SevenNet-l3i5 (machine-learned potential) gives RbLi3Ta4O12 (rubidium lithium tantalum oxide) (space group Im-3) an average volume per atom of 12 Å^3/atom.

GGA-PBEsol gives ZrSi2 (space group P6222) an average volume per atom of 16 Å^3/atom. In the lab, ZrSi2 (Cmcm) shows a volume of 16.79 Å³/atom (diffraction).

r²SCAN predicts that Sr3MoO6 (space group P21/c) has an average volume per atom of 15 Å^3/atom.

MACE-MPA-0 (machine-learned potential) gives In12C2P3N (space group P1) (+2.4% biaxial strain in the (001) plane) an average volume per atom of 22 Å^3/atom.

r²SCAN predicts that InAlO3 (indium aluminum oxide) (space group R3c) (under biaxial strain of -1.5% in the (0001) plane) has a conduction-band effective mass of 0.32 mₑ.

HSE12s predicts that MgHfPtZn (space group F-43m) has a computed bandgap energy of 0.0 eV.

r²SCAN gives La2PdAs2 (lanthanum palladium arsenide) (space group P63/mmc) (under biaxial strain of +2% in the (0001) plane) a near-Fermi-level density of states (DOS, window half-width ≈ 0.2 eV) of 0.118 states/eV per atom, a strain energy of 10.62 meV/atom and a mean in-plane stress (negative in compression) of 3.344 GPa.

GGA-PBEsol gives MoNi7 (space group Fm-3m) a near-Fermi-level density of states (DOS, window half-width ≈ 0.2 eV) of 1.327 states/eV per atom, a spin polarisation of the electronic states near the Fermi level of -21.68 %, a G_VRH of 99.77 GPa, a Young's modulus E in the Hill approximation of 262.7 GPa, an elastic stiffness c11 of 319.0 GPa and an elastic stiffness c12 of 198.9 GPa.

r²SCAN predicts that CaMg5Se6 (calcium magnesium selenide) (space group C2/m) (+1.6% biaxial strain in (100), no Poisson relaxation) has a conduction-band effective mass of 0.36 mₑ.

r²SCAN gives AlIn2Sb3 (aluminum indium antimonide) (space group Imm2) ([100] axis strained uniaxially by -1%) a near-Fermi-level density of states (DOS, window half-width ≈ 0.4 eV) of 0.322 states/eV per atom, a strain energy of 1.139 meV/atom and a uniaxial stress σ (positive in tension) of -1.381 GPa.

HSE gives InAl4As4Sb (space group R3m) (under biaxial strain of +0.5% in the (0001) plane) a lattice constant a of 4.162 Å, a cell length c of 50.70 Å, a ρ_calc of 4.218 g/cm³, a mean nearest-neighbour distance of 2.498 Å, a minimum first-shell distance around As of 2.447 Å and a distance from arsenic to the furthest atom in its first coordination sphere of 2.642 Å.

PBEsol+D3 predicts that SiH4 (space group C2/c) (remark: doubtful: it relaxed to a cell whose proportions differ from the given one's by over 8%) has a computed minimum direct energy gap of 5.937 eV.

HISS gives Fe3B (iron boride) (space group Pnma) (under biaxial strain of +2% in the (010) plane) a near-Fermi-level density of states (DOS, window half-width ≈ 0.4 eV) of 0.230 states/eV per atom, a spin polarisation of the electronic states near the Fermi level of -13.02 % and a maximum spin magnetic moment on a single atom of 3.026 μ_B.

RPA@r2SCAN gives PbHgSSe (space group P3m1) (remark: doubtful: it includes the strain energy of another functional's geometry) a heat of formation of -0.3 eV/atom.

DFT-LDA gives the Fe-Co compound FeCo3 (space group P4/mmm) a near-Fermi-level density of states (DOS, window half-width ≈ 0.2 eV) of 1.225 states/eV per atom, a spin polarisation of the electronic states near the Fermi level of -74.85 % and a maximum spin magnetic moment on a single atom of 2.561 μ_B.

HSE gives SrO6Br2 (space group C2/c) (remark: doubtful) a harmonic mean of the directional hole effective masses of 2.589 mₑ.

r²SCAN predicts that Pb2AsP (space group Amm2) has a near-Fermi-level density of states (DOS, window half-width ≈ 0.4 eV) of 0.335 states/eV per atom.

r²SCAN gives HfZrS3 (hafnium zirconium sulfide) (space group C2/m) ([100] axis strained uniaxially by +2.4%) an average volume per atom of 20 Å^3/atom.

PET-OMat-S (machine-learned potential) predicts that the Nb-Os-Sn compound Nb2Os3Sn2 (space group R3m) has a bulk modulus K of 206 GPa.

r²SCAN gives SrPbW2S8 (space group I-4) a heat of formation of -0.8 eV/atom.

rMS-RPBEl gives the Ta-Nb-Co-Al compound TaNb2Co2Al7 (space group Cm) ([010] axis strained uniaxially by -0.75%) a near-Fermi-level density of states (DOS, window half-width ≈ 0.4 eV) of 0.628 states/eV per atom.

MS-PBEl gives WMg6 (space group Fm-3m) a near-Fermi-level density of states (DOS, window half-width ≈ 0.2 eV) of 1.085 states/eV per atom.

optB86b-vdW gives Pb4Ge3Sn (space group Cmm2) (+3% biaxial strain in the (100) plane) a computed bandgap energy of 0.0 eV.

MACE-MPA-0 (machine-learned potential) predicts that the Mg-La-Nd-Pd compound Mg4La2NdPd4 (space group Immm) has a wavenumber of the lowest-lying optical phonon at the Brillouin zone centre (negative if imaginary) of 51.56 cm-1.